With PBE+U, we obtain for Na2CuFeO4 (space group C2/m) a ΔHf of -1.4 eV per atom.
Calculations on Li2GaAlTe4 (space group I-4) with r2SCAN+rVV10 yield a ΔHf of -0.8 eV per atom.
With PBE, we obtain for NaCrSe₂ (space group #166) a ΔHf of -0.8 eV per atom.
With r2SCAN, we obtain for RbBF₄ (space group #141) a ΔHf of -3.2 eV per atom. Experimentally, RbBF4 (Pnma) has a formation enthalpy of -1880 kJ/mol (298.15 K, National Bureau of Standards critical evaluation of thermochemical measurements).
With PBE, we obtain for ThPt (space group #62) a ΔHf of -1.2 eV per atom.
Calculations on La2WO6 (space group P-3m1) with PBE yield a ΔHf of -2.9 eV per atom. Experiment gives La2WO6 (phase not stated) a formation enthalpy of -2807 kJ/mol, or -3.233 eV/atom.
With r2SCAN+rVV10, we obtain for As2O3 (space group R3m) a ΔHf of -1.2 eV per atom. In the lab, As2O3 (phase not stated) shows a formation enthalpy of -653.6 kJ/mol (298 K).
With PBE, we obtain for Tl2Sn2S5 (space group C2/c) a ΔHf of -0.4 eV per atom.
Calculations on NiCo(TeO₃)₂ (space group #4) with r2SCAN+U yield a ΔHf of -1.2 eV per atom.
Calculations on Y₄AsP₂ (space group #10) with PBE yield a ΔHf of -1.4 eV per atom.
Calculations on Cs₂ThF₆ (space group #147) with HSE06 yield a ΔHf of -3.7 eV per atom.
Calculations on RbF₃ (space group #12) with PBE0 yield a ΔHf of -1.4 eV per atom.